First-principles data

When AuInS2 (P3m1) is calculated with GGA-PBE, the DOS near E<sub>F</sub> (about ±0.2 eV) is 0.176 states/eV per atom and the Fermi velocity averaged over the Fermi surface is 3.665 10⁵ m/s.
We ran GGA-PBE on Sr<sub>2</sub>TiSnO<sub>6</sub> (I4/m) (remark: without LO-TO splitting) and found that its top zone-centre optical mode is 753 cm⁻¹.
When Ti<sub>2</sub>WNiSi<sub>4</sub> (Pm) (-2.4% biaxial strain in the (001) plane) is calculated with PET-OMat-S (machine-learned potential), the V/N is 13.8 Å3/atom.
When unstrained Pt3Ga (P4/mbm) is measured, the volume is 14.76 Å³/atom (diffraction). When L12 Pt<sub>3</sub>Ga (+4.5% uniaxial strain along [001]) is calculated with revTPSS, the V/N is 14.9 Å3/atom.
When Li<sub>2</sub>NiZrO<sub>4</sub> (C2/m) (-2.4% uniaxial strain along [010]) is calculated with GGA-PBE, the V/N is 9.9 Å3/atom.
When PbGe5C2 (P3m1) is calculated with GFN1-xTB (tight binding), the B<sub>0</sub> is 57 GPa.
When Sc<sub>5</sub>In<sub>2</sub>N<sub>7</sub> (I4/mmm) (-1% biaxial strain in the (110) plane) is calculated with GGA-PBE, the unit-cell parameter a is 3.224 Å, the lattice parameter c is 31.91 Å, the theoretical density is 5.533 g/cm³, the mean nearest-neighbour distance is 2.234 Å, the minimum first-shell distance around In is 2.260 Å and the longest In–X distance (X = first-shell neighbor) is 2.346 Å.
Experimentally, GeSe (Pnma) has a volume of 22.57 Å³/atom (diffraction). We ran GGA-PBE on rhombohedral GeSe (R3m) and found that its V/N is 23.6 Å3/atom.
When CdSrCuO<sub>3</sub> (Imm2) is calculated with GGA-PBE (remark: doubtful: it includes the strain energy of another functional's geometry), the ΔH<sub>f</sub> is -1.35 eV/atom.
When beta′-AgZn (Pm-3m) (+2% uniaxial strain along [111], other dimensions held) is calculated with r²SCAN, the DOS near E<sub>F</sub> (about ±0.2 eV) is 0.238 states/eV per atom, the Fermi velocity averaged over the Fermi surface is 15.09 10⁵ m/s, the strain energy per atom is 3.778 meV/atom and the uniaxial stress (tension positive) is 3.728 GPa.
When ordered In<sub>0.5</sub>Ga<sub>0.5</sub>N (Cm) is calculated with PET-MAD-S 1.6 (machine-learned potential), the V/N is 13.4 Å3/atom.
Experiment gives Si0.5Ge0.5 (alloy, amorphous) an optical gap of 1.43 eV (film, hydrogenated a-Si,Ge:H, about 50 at.% Ge, magnetron sputtered, Tauc plot). When SiGe (Pmma) (-2.4% uniaxial strain along [001], other dimensions held) is calculated with HSE, the calculated energy band gap is 0.85 eV.
We ran vdW-DF-cx on TaMoN<sub>2</sub> (Imm2) and found that its V/N is 10.4 Å3/atom.
We ran RPBE on α′-Ag<sub>3</sub>In (Pm-3m) (+0.5% biaxial strain in the (110) plane) and found that its calculated energy band gap is 0.00 eV.
We ran r²SCAN on Al<sub>3</sub>NPAs (Imm2) and found that its theoretical density is 3.257 g/cm³, its mean nearest-neighbour distance is 2.183 Å, its unit-cell parameter a is 3.676 Å, its b-axis lattice constant is 3.679 Å, its lattice parameter c is 15.15 Å and its average distance from the Al site to its first coordination shell is 2.216 Å.
We ran r2SCAN+D3(BJ) on ordered MoS<sub>0.5</sub>Se<sub>1.5</sub> (P-3m1) and found that its ΔH<sub>f</sub> is -0.82 eV/atom.